Calculated properties

formula	space group	method	cell volume per atom [Å3/atom]	lab value
Cs2TlRuI6	R-3	r2SCAN+rVV10	41.9	-
Na2Pa2O5Cl2	I4/mmm	r2SCAN meta-GGA	19.6	-
YRh4Ga2	Pnma	r2SCAN meta-GGA	15.6	-
ordered Ba0.5Sr0.5Si2	Pnma	r2SCAN meta-GGA	28.2	-
RaSrMnWO6	F-43m	r2SCAN+U	13.8	-
GdSe2S	Cmcm	r2SCAN+rVV10	22.2	-
ZrMoZn4	F-43m	r2SCAN meta-GGA	14.9	-
Sc2CuAu	Fm-3m	r2SCAN meta-GGA	18.2	-
SrBiGaO5	C2/c	r2SCAN meta-GGA	14.4	-
C8H6CuN8	C2/c	r2SCAN+rVV10	12.1	-
CaRhCu4	F-43m	r2SCAN meta-GGA	14.1	-
BiICl2	C2/m	r2SCAN+rVV10	35.2	-
La2AgAu3	Imm2	r2SCAN meta-GGA	25.4	-
Ca2SnP	Cmcm	r2SCAN+rVV10	28.0	-
MgScZrS4	Imma	r2SCAN meta-GGA	21.6	-
CoPaON	P4/mmm	r2SCAN meta-GGA	12.8	-
CsH	Pm-3m	r2SCAN+rVV10	26.6	CsH (Fm-3m): volume = 32.40 Å³/atom (diffraction)
Zr3Ir2CuZn2Al	Amm2	r2SCAN meta-GGA	16.8	-
Tl3Cu2Br4Cl2	I4/mmm	r2SCAN+rVV10	28.4	-
NiPtAg2	P4mm	r2SCAN meta-GGA	15.1	-
LaCoC2	Cc	r2SCAN meta-GGA	13.5	-
Li2BaGeTeSe3	Cm	r2SCAN+rVV10	26.9	-
GaTi3VSe8	R3m	r2SCAN meta-GGA	21.9	-
Ce3CmV4O16	C222	r2SCAN+U	14.7	-
LaYRh6B4	Pmmm	r2SCAN meta-GGA	13.4	-
Mg2TaVO6	R3	r2SCAN+U	10.6	-
C12H10N2O7S2Zn2	P-1	r2SCAN+rVV10	10.1	-
KIn4	I4/mmm	r2SCAN meta-GGA	29.9	-
Ba2Au3Sn5	C2/c	r2SCAN meta-GGA	27.4	-
SrCuAl2Si	I4mm	r2SCAN meta-GGA	19.0	-
ordered Mg2.75Zn2.25Ag	Cmmm	r2SCAN meta-GGA	17.6	-
RbLaSi(CN2)4	I-4	r2SCAN meta-GGA	16.6	-